CuGeO3 (R-3): theory against experiment

Band gap. Calculations give 2.63 eV with r2SCAN+U, 1.76 eV with r2SCAN and 4.31 eV with HSE06. Measurements give 3.47 eV (dehydrated dioptase type, powder, 300 K, UV-VIS reflectance).